First-principles data

r2SCAN+SOC gives ThBi in P63/mmc an E_form of -0.67 eV per atom.
r2SCAN+SOC predicts that TiGe2 in I4/mmm (using the MoGe2 cell parameters) has a density of electronic states g(E) within roughly 0.2 eV on either side of the Fermi level of 0.802 states/eV per atom and a Fermi velocity averaged over the Fermi surface of 4.711 10⁵ m/s.
DFT-HSE06 gives coesite (SiO2) (biaxially strained by +2% in the (100) plane) a calculated min. direct gap of 7.494 eV and an optical transition energy (median) of 15.47 eV. Measurements on unstrained SiO2 (P42/mnm) find an optical gap of 8.75 eV (single crystal, 290 K, optical absorption threshold).
PBE0 gives Pb3Hg3S2Se4 in P-3m1 a volume of 25.3 Å^3/atom.
SevenNet-l3i5 (machine-learned potential) predicts that ScNbO4 in Cmmm (+0.8% axial strain in the [100] direction) has a volume of 12.4 Å^3/atom.
rVV10 gives C2H5N11O2 in P-1 (P = 4.5 GPa) a calculated E_gap of 1.49 eV.
DFT-r2SCAN gives In5Te6 in C2/m an E_form of -0.40 eV per atom.
DFT (LDA) predicts that C3H3BrN2O3 in P21/m (biaxially strained by +0.5% in the (001) plane) (remark: doubtful) has a directionally averaged hole effective mass (harmonic mean) of 2.905 m0.
DFT-r2SCAN gives Nb2PtCo3 in R-3m (+1% axial strain in the [1-100] direction) a density of electronic states g(E) within roughly 0.2 eV on either side of the Fermi level of 1.397 states/eV per atom, a strain energy of 1.313 meV per atom and a uniaxial stress (tension positive) of 3.179 GPa.
PBEsol+SOC gives Gd2Pt5Si2 in P4/mmm a magnetization M of 1.56 μB per atom.
DFT-r2SCAN predicts that Mn2V3Pt2Ni3 in P4/mmm (remark: doubtful) has a density of electronic states g(E) within roughly 0.2 eV on either side of the Fermi level of 0.640 states/eV per atom, a spin polarization P close to the Fermi level of -2.56 %, an isotropic shear modulus μ (Hill approximation) of 82.09 GPa, a modulus of elasticity (Hill average) of 213.4 GPa, an elastic stiffness coefficient c11 of 316.0 GPa and an elastic stiffness coefficient c12 of 35.51 GPa.
PBEsol+DMFT gives Mo3Rh in Pm-3n a calculated E_gap of 0.00 eV.
DFT-r2SCAN predicts that SrPb2SnTe4 in P4/mmm has an a-axis lattice constant of 4.621 angstrom, a lattice constant c of 13.18 angstrom, a theoretical density of 6.675 g/cc, a mean nearest-neighbour distance of 3.237 angstrom, a d_min(Sn–first shell) of 3.205 angstrom and a longest Sn–neighbour distance in the first coordination sphere of 3.268 angstrom.
DFT-r2SCAN predicts that La3Pd4Hg4 in Immm has an E_form of -0.69 eV per atom.
DFT-r2SCAN gives Co3PtGe4 in C2/m a mean distance between the platinum site and the 10 closest atoms of 2.594 angstrom.
DFT-PBEsol gives NbAl4 in I4/m (remark: doubtful: the cell is unstable against strain in DFT) an elastic stiffness coefficient c11 of 118.6 GPa, an elastic stiffness coefficient c12 of 139.2 GPa, an elastic stiffness coefficient c13 of 80.59 GPa, an elastic stiffness coefficient c33 of 180.1 GPa and an elastic stiffness coefficient c44 of 60.76 GPa.
DFT-HSE06 predicts that Pt2CuAl4 in C2/m (using the Ni2CuAl4 cell parameters) has a calculated E_gap of 0.00 eV.
DD-RSH-CAM gives C20H14S2 in P21/c (at 2 GPa) a calculated E_gap of 2.29 eV.
rev-vdW-DF2 predicts that Cu2CdSiSe2Te2 in Fmm2 (remark: doubtful: the gap is so narrow that the bands may be inverted) has a CBM effective mass of 0.05 m0.
TM predicts that AlGaS2Te in Pmm2 (+3% shear strain between [100] and [001]) has a directionally averaged hole effective mass (harmonic mean) of 2.038 m0.
PBEsol+D3(BJ) predicts that CdI2-type SiS2 in P-3m1 has a volume of 16.9 Å^3/atom. When SiS2 (I-42d) is measured, the volume is 21.34 Å³/atom (diffraction).
DFT (LDA) gives KHSeO3 in P-1 a CBM effective mass of 1.67 m0.
optB88-vdW gives Cd2Zn5Se7 in R3m a calculated E_gap of 0.88 eV.
DFT-PBEsol predicts that Cr3Ni in Cmmm has a lowest optical-branch frequency at the BZ center (negative for an imaginary mode) of -44.45 cm^-1.
AM05 gives PbCdSSe in Cm a calculated E_gap of 0.19 eV.
PET-OMat-S (machine-learned potential) predicts that Cs2PdS2 in Cmc21 (remark: without LO-TO splitting) has a top zone-centre optical mode of 299 cm^-1.
DFT-r2SCAN gives Mg3CdBeSeTe4 in Cm a lowest optical-branch frequency at the BZ center (negative for an imaginary mode) of -41.85 cm^-1, a mean high-frequency relative permittivity of 5.681 and a mean long-wavelength refractive index of 2.383.
DFT (LDA) gives SrO3 in P-421m a calculated min. direct gap of 2.362 eV.
r2SCAN+rVV10 predicts that AlB5N3Sb3 in Amm2 has a theoretical density of 4.474 g/cc, a mean nearest-neighbour distance of 1.798 angstrom, a lattice constant b of 2.673 angstrom, a lattice constant c of 21.97 angstrom and an average distance from the Sb site to its first coordination shell of 2.418 angstrom.
PET-MAD-S 1.6 (machine-learned potential) gives delafossite CuAlO2 in R-3m (-1% axial strain in the [0001] direction) a volume of 9.9 Å^3/atom. Measurements on unstrained CuAlO2 (R-3m) find a volume of 10.04 Å³/atom (diffraction).
DFT-PBEsol predicts that LuScTa2O8 in P2 (biaxially strained by +0.75% in the (100) plane) (remark: doubtful) has a directionally averaged hole effective mass (harmonic mean) of 2.038 m0.
DFT-PBEsol gives CaMgMo2N6 in P1 (remark: doubtful: it relaxed to a cell whose proportions differ from the given one's by over 8%) a volume of 13.8 Å^3/atom.